TiV2NbO8 (C2/m, no. 12) by GGA-PBE -> wavenumber of the lowest-lying optical phonon at the Brillouin zone centre (negative if imaginary) -149.8 1/cm
Ta3NbC4 (Cmmm, no. 65), -3% uniaxial strain along [010], other dimensions held by GGA-PBEsol -> mean density of states in a window of roughly ±0.2 eV centred on EF 0.327 states/eV per atom
Ga4TeSe3 (P3m1), +1% biaxial strain in the (0001) plane, other dimensions held by PBE+D3(BJ) -> average nearest-neighbor distance 2.500 Å, shortest Te–neighbor distance in the first coordination shell 2.631 Å, distance from tellurium to the furthest atom in its first coordination sphere 2.631 Å
Ba2HfTiO6 (Fm-3m, no. 225) by GGA-PBE -> atomic volume 13.8 A^3/atom
ScIn2GaO6 (R3, no. 146) by MACE-MPA-0 (machine-learned potential) -> c44 65.08 GPa, Poisson's ratio νH in the Hill approximation 0.316, longitudinal wave speed cL in a polycrystal 6.452 km/s, shear sound speed (polycrystalline) 3.349 km/s, elastic Debye temperature θD 486.3 K
hafnium titanate (C2/m, no. 12), +1.2% biaxial strain in the (001) plane by GGA-PBEsol (remark: doubtful) -> strain energy 3.067 meV/atom
Mg14CuMnO16 (P4/mmm, no. 123) by GGA-PBE -> magnetic moment 0.14 Bohr magnetons per atom
CuTlSe2 (I-42d), -0.75% biaxial strain in the (001) plane by HSE -> calculated bandgap energy 0.00 eV
HgCdSe2 (P3m1, no. 156) by PBE+D3(BJ) -> atomic volume 29.4 A^3/atom
Ir7Pt (Cmmm, no. 65), +2.4% biaxial strain in the (010) plane by r²SCAN -> distance from platinum to the furthest atom in its first coordination sphere 2.798 Å, out-of-plane strain ε⊥ for the (010) orientation -2.007 %
Sr2GeMnO6 (P-3m1, no. 164), at 1.5 GPa by GGA-PBEsol (remark: not the ground state; doubtful) -> average electron effective mass 1.75 m0
BiSbTe3 (Cm), Cm order with 56% unlike pairs by PBE+D3(BJ) -> atomic volume 32.6 A^3/atom
SiGe5N8 (Cc, no. 9), -2.4% biaxial strain in the (001) plane, other dimensions held by GGA-PBE -> calculated bandgap energy 3.43 eV
Fe2Co3Ni3 (P4mm, no. 99) by EAM (force field) -> atomic volume 11.2 A^3/atom
ZrSnS4 (P2/m, no. 10), at 4 GPa by PBE+D3(BJ) -> atomic volume 20.4 A^3/atom
In4Sb3As (P3m1, no. 156) by GGA-PBE -> mean density of states in a window of roughly ±0.2 eV centred on EF 0.045 states/eV per atom
CuHgCl4 (P-4m2, no. 115) by PBE+D3(BJ) -> magnetic moment 0.17 Bohr magnetons per atom
Sn2GeSiO8 (Pm), -3% biaxial strain in the (001) plane by GGA-PBEsol -> atomic volume 10.1 A^3/atom
Cr2MoO9 (P-3m1, no. 164) by MACE-MPA-0 (machine-learned potential) (remark: without LO-TO splitting) -> highest Γ-point phonon frequency 713 1/cm
high-temperature hexagonal cesium copper trichloride (P6_3/mmc, no. 194) by MS2 -> atomic volume 26.9 A^3/atom [experiment: CsCuCl3 (P6122): volume = 26.94 Å³/atom (diffraction)]
HfZr (P-6m2, no. 187), +2% biaxial strain in the (0001) plane by GGA-PBE -> atomic volume 23.5 A^3/atom
In3SbBi2 (Pmm2), +1% biaxial strain in the (001) plane by PBE+D3 -> calculated bandgap energy 0.00 eV
Al7N2P3As2 (Cm) by DFT-LDA -> calculated bandgap energy 0.86 eV
KScTi2O6 (Amm2) by LAK -> atomic volume 12.1 A^3/atom